Calculated properties

crystal; space group; system; measured; theory; remark; result
Ti₂SrPbO₆; P4mm; bismuth-for-strontium substitution, substitution level 1/4; -; PBEsol+U; doubtful: the moment doesn't fit the electron count, so bands are partly filled on this k-mesh; "M_tot per cell 0.778 Bohr magnetons; largest local magnetic moment (spin contribution) 0.199 Bohr magnetons"
Ge3C; P-4m2; -; -; DFT (PBEsol); -; average volume per atom 16.8 Å³ per atom
Ir₃RhO₈; Cmmm; neutral iridium vacancy (site 2 of 2), 24-atom supercell, referenced to the pure elements; -; DFT-LDA; -; defect formation energy 4.16 eV
thortveitite (Sc2Si2O7); C2/m; -; volume 11.47 Å³/atom (diffraction); rigid-ion Morse (force field); -; average volume per atom 11.7 Å³ per atom
AlGa₂As₃; P3m1; (11-20) slab, 8.0 Å slab; -; HSE06@PBE; -; computed band gap 1.72 eV
MoPAs; Cmc2₁; -; -; PET-OMat-S (machine-learned potential); -; ΔE_f -0.38 eV/atom
hexagonal WSi2; P6222; (0001) surface, 6.6 Å film; -; RPBE; doubtful: it includes the strain energy of another functional's geometry; γ_surf 1.84 J/m²
In2GaAlAs3P; Cm; (010) surface, 6.2 Å film; -; DFT (PBEsol); -; electron affinity 4.78 eV
γ-CuTi; P4/nmm; -; volume 14.22 Å³/atom (diffraction); DFT (PBEsol); -; average volume per atom 13.9 Å³ per atom
Ag4Li3Zn; Im-3m; -; -; PET-OMat-S (machine-learned potential); -; bulk modulus B_0 55 GPa
MgSiO₃; C2/m; (100) slab, 12.3 Å slab; bulk MgSiO3 (enstatite, Pbca): band gap 8.8 eV (300 K, normal-incidence specular reflectance); DFT-LDA; -; computed band gap 4.48 eV
SnHf₃Se₂S₆; -; neutral sulfur vacancy (next to 2 Hf and 1 Sn) in a sheet, 36 atoms/cell; -; RPBE; doubtful; electron affinity 5.20 eV
CaSO4; F-43m; (110) surface, 12.0 Å film; -; PBE+D4; -; electron affinity 2.51 eV
ZrHfN₂; P4/mmm; titanium-for-hafnium substitution, substitution level 1/8; -; DFT (PBEsol); -; "cell parameter a 3.189 Å; length of lattice vector c 4.510 Å; mean dopant–neighbour distance over the 6 closest atoms 2.247 Å; relative change in volume per atom -0.835 %"
CsCl-type MnV; -; (110) slab, 4.1 Å slab; -; DFT (PBEsol); doubtful; DOS near E_F (about ±0.2 eV) 1.400 states/eV per atom
In2B3N5; Imm2; -; -; PET-OMAD-S (machine-learned potential); -; ΔE_f -0.35 eV/atom
WGeSi; I4mm; (110) slab, 4.6 Å slab; -; DFT (PBEsol); -; electron work function 4.59 eV
AuCu3-type Pt₃Y; -; neutral antisite platinum on the yttrium sublattice, Pt-rich environment, 32 atoms per supercell; -; DFT (PBEsol); doubtful; defect formation energy 0.79 eV
MnP-type NiSi; -; (001) slab, 5.5 Å slab; bulk NiSi (Pnma): band gap 0 eV (metallic, no gap); DFT (PBEsol); -; computed band gap 0.00 eV
Si₂As₂O; Cmc2₁; (010) slab, 12.6 Å slab; -; DFT (PBEsol); -; "⟨d_NN⟩ 1.930 Å; z_max − z_min of the slab's atomic positions 10.40 Å; shortest interatomic distance 1.663 Å"
WTaO4; P-421m; F substituting for O (next to 2 Ta and 1 W), 1 in 16; -; r2SCAN meta-GGA; -; "cell parameter a 4.942 Å; length of lattice vector c 5.686 Å; mean dopant–neighbour distance over the 3 closest atoms 2.228 Å; relative change in volume per atom 1.042 %"
NiAs-type NiBi; P63/mmc; (11-20) surface, 6.2 Å film; -; DFT (PBE); -; electron work function 4.13 eV
zinc blende BeTe; -; (110) slab, 11.9 Å slab; -; DFT (PBE); -; electron affinity 3.57 eV
HfO₂; Pbca; (001) slab, 10.1 Å slab; -; r2SCAN meta-GGA; -; "⟨d_NN⟩ 2.034 Å; z_max − z_min of the slab's atomic positions 9.295 Å; shortest interatomic distance 1.946 Å"
Zn₂SrSi₂; Imm2; -; -; DFT (PBEsol); -; DOS near E_F (about ±0.2 eV) 0.235 states/eV per atom
B1 LiCl; -; -; band gap 9.4 eV; HSE06@PBE; -; computed smallest direct gap 7.686 eV
Ga2NAs; P-4m2; -; -; DFT (PBEsol); -; "cell parameter a 3.589 Å; length of lattice vector c 5.093 Å; density 5.780 g cm⁻³; ⟨d_NN⟩ 2.133 Å; mean separation ⟨d⟩ between gallium and its 2 closest neighbors 2.054 Å"
Ga₃In₂AlAs₆; Cm; -; -; DFT (PBEsol); -; "Γ-point frequency of the computational cell's topmost phonon branch 353.9 cm^-1; excess enthalpy over a mechanical mixture of R3m InGaAs₂ and R3m AlGaAs₂ -1.766 meV per atom"
Sn₂W; P6₂22; (0001) slab, 12.5 Å slab; -; SCAN; -; electron work function 4.20 eV
Ge₇Si; R3m; neutral germanium vacancy (site 4 of 7), Ge-rich environment, 32 atoms per supercell; -; DFT (PBEsol); doubtful; defect formation energy 2.13 eV
cementite-type Pd₃P; -; (010) slab, 11.1 Å slab; -; DFT-LDA; -; electron work function 4.59 eV
scheelite-type ZnCaF₄; -; (001) slab, 8.2 Å slab; -; HSE06@PBE; -; IP 10.27 eV